When Au6Pd2ScHf3 in I4mm, tetragonal is calculated with PET-OMat-S (machine-learned potential), the volume per atom is 18.2 Å^3/atom.
When Mo2TiSi2C5 in R3m, rhombohedral is calculated with r2SCAN, the heat of formation is 0.00 eV/atom.
When dicobalt boride in C2/m, monoclinic is calculated with AM05, the total magnetic moment per atom is 0.61 Bohr magnetons per atom. Experiment gives Co2B (I4/mcm) a saturation moment per atom of 0.507 μB (printed per 3d atom).
When ordered Ta0.25Nb0.75B in Cm, monoclinic is calculated with HSE06, the density of states within about 0.4 eV of the Fermi energy is 0.200 states/eV per atom.
When NbY2KO6 in C2/m, monoclinic is calculated with MACE-MPA-0 (machine-learned potential), the lowest Γ-point phonon frequency excluding acoustic modes (imaginary reported as negative) is 77.41 cm-1.
We ran PBEsol on PtCu2Ru3Zr3Sc3 in Imm2, orthorhombic and found that its bulk elastic modulus is 154 GPa.
When Zr2WC2 in R3m (on the lattice of Ti2WC2) is calculated with r2SCAN, the mean distance to the closest neighbouring atom is 2.124 Å and the first-shell ⟨d⟩ at the Zr site is 2.189 Å.
When Mg2Cd3Se3S2 in Cm is calculated with SCAN+rVV10, the hole eff. mass (directional harmonic avg.) is 0.443 m₀.
When Sc2In2AlN5 in R-3m (at 1.5 GPa) is calculated with HSE06, the computed min. direct gap is 3.033 eV.
When magnesium iron hydride in Fm-3m, cubic (10 GPa) is calculated with PBEsol, the volume per atom is 6.4 Å^3/atom. As measured, Mg2FeH6 (Fm-3m) at ambient pressure has a volume of 7.38 Å³/atom (diffraction).
When Al4IrRh3 in P4/mmm, tetragonal is calculated with LAK, the volume per atom is 13.6 Å^3/atom.
When Sn3CoHf2 in Cmmm, orthorhombic is calculated with PBEsol (remark: without LO-TO splitting), the highest optical phonon frequency at Γ is 214 cm-1.